First-principles data

* orthorhombic BeSiN$_{2}$: DD-r2SCANH calculated max. energy gap near E$_{F}$ 7.547 eV, calculated energy separation between the highest filled and lowest empty states 7.547 eV
* In$_{2}$YKI$_{6}$ (space group R3, no. 146): HSE06 calculated max. energy gap near E$_{F}$ 3.353 eV, calculated energy separation between the highest filled and lowest empty states 3.353 eV
* AgCd2InS4 (space group Cm), Ga substituting for Cd (site 2 of 2), 1 in 8: HSE06 calculated max. energy gap near E$_{F}$ 0.990 eV, calculated energy separation between the highest filled and lowest empty states 0.000 eV
* SiC (space group P3m1, no. 156), Te$_{\mathrm{Si}}$ (site 4 of 5), sublattice concentration 1/20: LDA calculated max. energy gap near E$_{F}$ 1.242 eV, calculated energy separation between the highest filled and lowest empty states 0.000 eV [lab value: undoped SiC (phase not stated): band gap 2.3 eV (298 K, one of two polymorphs)]
* Sn$_{2}$GeSiO$_{8}$ (space group Imm2, no. 44): HISS calculated max. energy gap near E$_{F}$ 5.296 eV, calculated energy separation between the highest filled and lowest empty states 5.296 eV
* Na2AcYS4 (space group P2/m), Cl substituting for S (next to 2 Ac, 3 Na and 1 Y), 1 in 16: HSE06 calculated max. energy gap near E$_{F}$ 3.281 eV, calculated energy separation between the highest filled and lowest empty states 0.000 eV
* KLi2Sb (space group R3m), Te substituting for Sb, 1 in 8: HSE06 (remark: doubtful: the moment doesn't fit the electron count, so bands are partly filled on this k-mesh) calculated max. energy gap near E$_{F}$ 0.452 eV, calculated energy separation between the highest filled and lowest empty states 0.000 eV, total spin moment m$_{s}$ of the cell 0.750 μB, largest single-site spin moment (m$_{max}$) 0.008 μB
* B$_{7}$P$_{4}$AsSb$_{2}$ (space group Cm, no. 8): HSE06 calculated max. energy gap near E$_{F}$ 1.354 eV, calculated energy separation between the highest filled and lowest empty states 1.354 eV
* zircon-type VLaO$_{4}$: LDA calculated max. energy gap near E$_{F}$ 3.078 eV, calculated energy separation between the highest filled and lowest empty states 3.078 eV [lab value: VLaO4 (monoclinic monazite, P21/c): band gap 3.5 eV (powder)]
* ZrHfSSe$_{3}$ (space group P2/m, no. 10), As$_{\mathrm{Se}}$ (site 2 of 3), sublattice concentration 1/12: HSE06+D3(BJ) calculated max. energy gap near E$_{F}$ 0.469 eV, calculated energy separation between the highest filled and lowest empty states 0.000 eV
* W$_{2}$InScO$_{8}$ (space group P$\bar{3}$m1, no. 164): HSEsol+SOC calculated max. energy gap near E$_{F}$ 4.806 eV, calculated energy separation between the highest filled and lowest empty states 4.806 eV
* H$_{2}$HgNCl (space group Pmma, no. 51), N$_{\mathrm{i}}^{×}$, 40 atoms per supercell: r2SCAN+D3(BJ) (remark: doubtful) calculated max. energy gap near E$_{F}$ 1.470 eV